{"formula": "RhPS", "sg": "P2_13", "xc": "HSE06", "Eg^HSE06 [eV]": 2.23}
{"formula": "NaInSe2O6", "sg": "Pnma", "xc": "HSE06", "calculated minimum direct energy gap [eV]": 4.97}
{"formula": "TlBi3O4I2", "sg": "Amm2", "xc": "HSE06", "calculated band gap [eV]": 2.4}
{"formula": "Cu3KS2", "sg": "C2/m", "experimental value": "volume 18.23 Å³/atom (diffraction)", "xc": "r2SCAN", "atomic volume [Å3/atom]": 18}
{"formula": "Os3NiLi2Si2", "sg": "P-4m2", "xc": "r2SCAN", "maximum phonon frequency ω_max at the Gamma point (no NAC) [cm⁻¹]": 583, "lowest optical phonon frequency [cm⁻¹]": 81, "rms vibrational wavenumber [cm⁻¹]": 328}
{"formula": "Bi3YNa6", "sg": "Immm", "xc": "r2SCAN+rVV10", "atomic volume [Å3/atom]": 28}
{"formula": "CuTb3GeO7", "sg": "P6_3", "xc": "r2SCANh", "remark": "4f levels left out", "calculated band gap [eV]": 3.2}
{"formula": "LaNbO4", "sg": "I41/amd", "experimental value": "LaNbO4 (C2/c): volume 13.95 Å³/atom (diffraction)", "xc": "r2SCAN", "atomic volume [Å3/atom]": 17}
{"formula": "U2Ru3Ga", "sg": "R-3m", "xc": "PBEsol", "crystal density [g cm⁻³]": 14.34, "density of states at the Fermi level [per eV per atom]": 1.38}
{"formula": "In2RuLi", "sg": "Fm-3m", "xc": "r2SCAN", "enthalpy of formation [eV per atom]": -0.2}
{"formula": "BeThGe", "sg": "P6_3/mmc", "xc": "r2SCAN", "phonon-limited resistivity at 300 K along the most conductive direction (r2SCAN) [μΩ·cm]": 12.52, "r2SCAN electrical resistivity anisotropy ratio (max/min)": 1.31, "Ziman resistivity ρe-ph at T = 77 K (r²SCAN) [μΩ·cm]": 1.80, "temperature coefficient of the phonon-limited resistivity at 300 K in r2SCAN [% per K]": 0.39, "τ_Drude(300 K) [fs]": 36.4, "r2SCAN plasma frequency [eV]": 3.15}
{"formula": "NbTa2", "sg": "Cmme", "xc": "anisotropic Eliashberg theory in PBEsol", "Tc obtained by solving the anisotropic Eliashberg equations [K]": 10.0}
{"formula": "YNi2Zn3", "sg": "P6/mmm", "xc": "PBEsol", "atomic volume [Å3/atom]": 15}
{"formula": "Na2KBP2", "sg": "I4/mmm", "xc": "r2SCANh", "calculated band gap [eV]": 2.6}
{"formula": "AlYSi", "sg": "P-6m2", "xc": "PBEsol, quasi-harmonic to first order", "average linear thermal expansion coefficient at 300 K (PBEsol) [×10⁻⁶ K⁻¹]": 11.3, "average linear thermal expansion coefficient from 300 to 1000 K calculated with PBEsol [×10⁻⁶ K⁻¹]": 12.3, "GGA-PBEsol mean Grüneisen coefficient at 300 K": 1.51}
{"formula": "MoTiB2O8", "sg": "I-4m2", "case": "gap: HSE06, wavelength: 589, thickness: 500", "xc": "r2SCAN with independent particles and HSE06's gap, where absorption reaches 1 per μm", "remark": "by direct transitions alone, 0.14 eV above the indirect gap", "photon energy at which the absorption coefficient reaches 1 μm⁻¹ [eV]": 3.02}
{"formula": "NiY2Po6", "sg": "Amm2", "xc": "r2SCAN+rVV10", "enthalpy of formation [eV per atom]": -0.7}
{"formula": "BaHg2As2", "sg": "I4/mmm", "xc": "r2SCAN", "enthalpy of formation [eV per atom]": -0.5}
{"formula": "Al2Cu2Yb", "sg": "I4/mmm", "xc": "r2SCAN", "calculated band gap [eV]": 0.0}
{"formula": "Ba4As2O", "sg": "I4mm", "xc": "r2SCAN+rVV10", "net magnetic moment μ [Bohr magnetons per atom]": 0.0}
{"formula": "Rh6ScP4", "sg": "P-6m2", "xc": "r2SCAN", "calculated band gap [eV]": 0.0}
{"formula": "Ca2TiGeO6", "sg": "P21/c", "xc": "r2SCAN", "static dielectric constant κ": 79}
{"formula": "Bi2Te2S", "sg": "C2/m", "xc": "r2SCAN+rVV10", "net magnetic moment μ [Bohr magnetons per atom]": 0.0}
{"formula": "HfScI6", "sg": "P-31m", "xc": "r2SCAN+rVV10", "calculated band gap [eV]": 0.0}
{"formula": "lanthanum fluoride selenide", "sg": "P6_3/mmc", "xc": "r2SCAN", "net magnetic moment μ [Bohr magnetons per atom]": 0.0}
{"formula": "YAu2Si2", "sg": "I4/mmm", "xc": "r2SCAN", "atomic volume [Å3/atom]": 18}
{"formula": "lead squarate", "sg": "C2/m", "xc": "HSE06", "calculated band gap [eV]": 2.9}
{"formula": "antimony telluroiodide", "sg": "C2/m", "xc": "derived from G₀W₀@r2SCAN", "calculated abs(Eg(G0W0) − 0.8 eV) [eV]": 0.59}
{"formula": "α-manganese arsenide", "experimental value": "saturation moment per atom 1.7 μB (NiAs type, 0 K)", "xc": "r2SCAN", "net magnetic moment μ [Bohr magnetons per atom]": 1.8}
{"formula": "AgSrAs", "sg": "P6_3/mmc", "experimental value": "volume 24.55 Å³/atom (diffraction)", "xc": "r2SCAN", "atomic volume [Å3/atom]": 25}
{"formula": "LuCuS2", "sg": "P3m1", "xc": "r2SCAN", "m*e along the lightest axis [m₀]": 0.559, "heaviest principal electron mass [m₀]": 2.334, "electron density-of-states effective mass [m₀]": 2.225, "vertical energy gap from the conduction band edge to the next band up [eV]": 2.20, "mh* along the lightest direction [m₀]": 0.61, "mh* along the heaviest direction [m₀]": 1.15}
{"formula": "B20 AlPt", "experimental value": "band gap 0 eV (a metal, no gap)", "xc": "PBEsol", "calculated band gap [eV]": 0.0}